Formula & Space group & Theory & Remark & Result & lab value \\
\hline
monoclinic Zn2As2O7 & C2/m & HSE06 & - & computed band gap 4.21 eV & - \\
hexagonal La5Sn3Br & P63/mcm & PBE & - & formation energy -0.97 eV/atom & - \\
tetragonal ThOsI & P4/nmm & r²SCAN+rVV10 & the magnetic order is undecided & largest atomic moment 0.07 μB; magnetisation 0.02 T; size of the spin polarisation at Fermi level 0.0 %; lead of parallel spins over the best other order 1.2 meV per magnetic atom & - \\
Na3AsS3 & Pm-3m & r²SCAN+rVV10 & - & volume 21.9 Å³/atom & Na3AsS3 (P213): volume = 22.45 Å³/atom (diffraction) \\
monoclinic Rb2PbThF8 & Pm & r2SCAN & - & volume 18.2 Å³/atom & - \\
tetragonal Mn4Ni2RhPd & I4/mmm & r2SCAN & - & formation energy -0.37 eV/atom & - \\
In6W5O24 & P2 & r2SCAN & - & formation energy -2.04 eV/atom & - \\
orthorhombic Ca2PbCl6 & Immm & r²SCAN+rVV10 & - & formation energy -2.32 eV/atom & - \\
monoclinic Lu2MgB4O10 & P21/c & GW (G0W0@r²SCAN) & - & computed band gap 8.28 eV & - \\
orthorhombic Cs2CdCl4 & Cmcm & PBE & - & formation energy -1.67 eV/atom & Cs2CdCl4 (I4/mmm): formation enthalpy = -1326 kJ/mol (powder, 298.1 K, solution calorimetry) \\
triclinic Ag3Co2F7 & P1 & r²SCAN+U & - & net magnetic moment 0.00 μB/atom & - \\
Li4VO4Cl & P21 & r2SCAN & - & net magnetic moment 0.00 μB/atom & - \\
triclinic LiAgB2O4 & P1 & r²SCAN+rVV10 & - & volume 10.1 Å³/atom & - \\
LiCuCr2S4 & Imma & r2SCAN & the magnetic order is undecided & largest atomic moment 2.81 μB; magnetisation 0.55 T; lead of parallel spins over the best other order 1 meV per magnetic atom & - \\
monoclinic YScSi2O7 & C2 & r2SCAN & - & density 3.75 g/cm³; energy above competing phases -1 meV/atom; cohesive energy 6.87 eV/atom & - \\
trigonal Ba2(BO3)Br & P-3m1 & r2SCAN & - & volume 21.0 Å³/atom & - \\
monoclinic Pr2CoAlO6 & P21/c & r2SCAN & - & density 7.14 g/cm³ & - \\
tetragonal SrFe2Se4 & I422 & r2SCAN & - & formation energy -0.97 eV/atom & - \\
LaTiGe & P4/nmm & r²SCAN+rVV10 & - & largest atomic moment 0.77 μB; magnetisation 0.07 T; size of the spin polarisation at Fermi level 16 %; lead of parallel spins over the best other order 39 meV per magnetic atom & - \\
tetragonal Cs4PbMnS4 & I-4 & PBE & - & largest atomic moment 3.87 μB; magnetisation 0.00 T; lead of parallel spins over the best other order -33 meV per magnetic atom & - \\
Na3V2Te2O12 & P1 & r2SCAN & - & volume 13.9 Å³/atom & - \\
orthorhombic MgScVO4 & Imma & HSE06 & - & computed least direct gap 3.12 eV & - \\
hexagonal GdPdHg & P-62m & r2SCAN & - & formation energy -0.73 eV/atom & - \\
Rb2MnTiCl6 & Cm & r²SCAN+U+rVV10 & - & density 3.06 g/cm³ & - \\